crystal; space group; system; theory; V/N [Å^3/atom]; measured
Sr2PtO4; Imma; -; r2SCAN+rVV10; 15.8; -
Zn4SnSe5; No. 139; -; r2SCAN; 20.5; -
Mg4Bi2O; No. 139; -; vdW-DF3-opt1; 20.1; -
Sc2GaN3; No. 139; -1% biaxial strain in the (001) plane; r2SCAN; 10.8; -
MgYPt2Si2; No. 164; -; SCAN; 17.1; -
Ba3HfSnPbO9; No. 156; -; MACE-MPA-0+D3(BJ) (machine-learned potential); 15.0; -
CaIrSn; No. 129; -; r2SCAN; 23.1; -
InBi; P63mc; -; PBEsol; 37.9; InBi (P4/nmm): volume = 29.88 Å³/atom (diffraction)